compound, space group, method, remark, result, observed
K₂TcOF₄, P4/mmm, DFT (r2SCAN), -, highest magnetic moment on any atom 1.43 μB; net magnetization 0.00 T, -
SrMn2As2, I4/mmm, DFT (r2SCAN), -, highest magnetic moment on any atom 3.88 μB; net magnetization 0.00 T; FM stabilisation energy against the most favourable competing order -445 meV per magnetic atom, "SrMn2As2 (trigonal CaAl2Si2-type, P-3m1): ordered moment 3.6 μB (for Mn, neutron diffraction)"
CsVBr₃, P6₃/mmc, r2SCAN+rVV10, -, highest magnetic moment on any atom 2.49 μB; net magnetization 0.00 T; FM stabilisation energy against the most favourable competing order -122.5 meV per magnetic atom, "ordered moment 1.8 μB (CsNiCl3 type, for V, extrapolated to 0 K, neutron diffraction)"
YMn₂Ge₂, I4/mmm, DFT-PBEsol, -, highest magnetic moment on any atom 2.01 μB; net magnetization 0.00 T; abs((N_↑ − N_↓)/(N_↑ + N_↓)) at E_F 0.0 %; FM stabilisation energy against the most favourable competing order -16 meV per magnetic atom, "ordered moment 2.23 μB (for Mn, 2 K, neutron powder diffraction)"
MnCl2, Pbcn, r2SCAN+U, -, highest magnetic moment on any atom 4.49 μB; net magnetization 0.00 T; FM stabilisation energy against the most favourable competing order -31 meV per magnetic atom, -
K2MnVO5, Ima2, r2SCAN+U, -, highest magnetic moment on any atom 3.21 μB; net magnetization 0.00 T; FM stabilisation energy against the most favourable competing order -89 meV per magnetic atom, -
MnPO₄, Cmcm, DFT (r2SCAN), -, highest magnetic moment on any atom 3.24 μB; net magnetization 0.72 T; abs((N_↑ − N_↓)/(N_↑ + N_↓)) at E_F 100 %; FM stabilisation energy against the most favourable competing order 5 meV per magnetic atom, -
YFeI, P4/nmm, r2SCAN+rVV10, the magnetic order is undecided, highest magnetic moment on any atom 2.79 μB; net magnetization 0.00 T; abs((N_↑ − N_↓)/(N_↑ + N_↓)) at E_F 0.0 %; FM stabilisation energy against the most favourable competing order 0.0 meV per magnetic atom, -